First-principles data

[r2SCAN] tetragonal palladium(II) fluoride, starting from the rutile prototype: V/N = 13 Å³ per atom; vs experiment: volume 13.64 Å³/atom (diffraction)
[PBEsol] Rh2Mg2Sn (P-3m1): DOS within ~0.2 eV of EF = 0.448 states/eV per atom, Hill shear modulus = 45.14 GPa, VRH-averaged elastic modulus E = 118.5 GPa, C11 = 190.1 GPa, C12 = 97.33 GPa, C13 = 56.84 GPa
[r2SCAN] YCo (Cmcm): distance from Y to its farthest first-shell neighbor = 3.068 Å
[r2SCAN+rVV10] Zr4C2AsSe (P-6m2): ΔEf = -1.3 eV atom⁻¹
[SevenNet-0 (machine-learned potential)] Cs2SbF6 (Fm-3m): longitudinal acoustic velocity (polycrystalline average) = 2.131 km s⁻¹, transverse sound velocity vt of the polycrystalline aggregate = 1.076 km s⁻¹, Debye temperature from elastic constants = 125.8 K
[SOGGA] W6Mo3Cr3C7N5 (P1), +1% (001) biaxial strain: DOS within ~0.4 eV of EF = 0.347 states/eV per atom
[r2SCAN] MoCoB2 (Pnma): density = 8.047 g/cm³, nearest-neighbor distance averaged over all atoms = 1.969 Å, lattice parameter along the a axis = 5.225 Å, b-axis lattice constant = 3.141 Å, c = 8.877 Å, mean Co-site bond distance (CN = 5) = 2.033 Å
[PET-OMat-S (machine-learned potential)] Ni2FeTaO6 (R3): Hill shear modulus = 80.08 GPa, VRH-averaged elastic modulus E = 209.2 GPa, C11 = 298.6 GPa, C12 = 132.4 GPa, C13 = 123.5 GPa, C33 = 266.9 GPa
[PBEsol] ordered Mg0.25Hg0.75S0.5Se0.5 (R3m), with the lattice vectors of MgCd3S2Se2: Hill shear modulus = 14.07 GPa, VRH-averaged elastic modulus E = 39.11 GPa, C11 = 83.51 GPa, C12 = 49.74 GPa, C13 = 44.74 GPa, C33 = 88.23 GPa
[r2SCAN] La2FeO4 (I4/mmm) (remark: doubtful): V/N = 14 Å³ per atom
[PBEsol] La2Au4AgSn3 (P-4m2): DOS within ~0.2 eV of EF = 0.524 states/eV per atom
[r2SCAN] Nb4Ru5Cu (C2/m): mean Cu-site bond distance (CN = 12) = 2.802 Å
[r2SCAN] Na8Mo2N4SO3 (P1), under an applied pressure of 7.5 GPa: electron band mass = 1.40 m_e
[r2SCAN] ZrSnSi2O8 (I-4), +1.5% (001) biaxial strain: calculated VBM–CBM gap = 3.5 eV
[LAK] LiVPtZn (F-43m), with the lattice vectors of LiNbPtZn: calculated direct band gap = 0.545 eV
[PBEsol] PdAu2Zn5 (I4/mmm), at 8 GPa: V/N = 14 Å³ per atom
[mTASK] C3H5N5 (P21/c), under an applied pressure of 1 GPa: calculated VBM–CBM gap = 4.7 eV
[PBEsol] Zr12ScAl5N6 (P-62m): V/N = 16 Å³ per atom
[r2SCAN+D3(BJ)] In3Te4 (R-3m), +3% uniaxial strain along [0001], other dimensions held: nearest-neighbor distance averaged over all atoms = 2.938 Å, shortest In–X distance (X in the first shell) = 2.868 Å, distance from In to its farthest first-shell neighbor = 3.225 Å
[PET-OMat-S (machine-learned potential)] Co2Pd2Cu3 (Imm2): ΔEf = 0.1 eV atom⁻¹
[evGW@r2SCAN] Li2BaSiO4 (lithium barium orthosilicate) (I-42m), +2% (100) biaxial strain: calculated VBM–CBM gap = 7.7 eV
[r2SCAN] CoNi2Ga (P4/mmm) (remark: without LO-TO splitting): top zone-centre optical mode = 281 cm^-1
[r2SCAN] TiSn (P63/mmc): density = 5.131 g/cm³, nearest-neighbor distance averaged over all atoms = 2.721 Å, lattice parameter along the a axis = 4.783 Å, c = 5.441 Å, mean Ti-site bond distance (CN = 4) = 2.741 Å
[r2SCAN+D3(BJ)] C6H16Al2Cl4N2 (P-1), under an applied pressure of 1 GPa: V/N = 10 Å³ per atom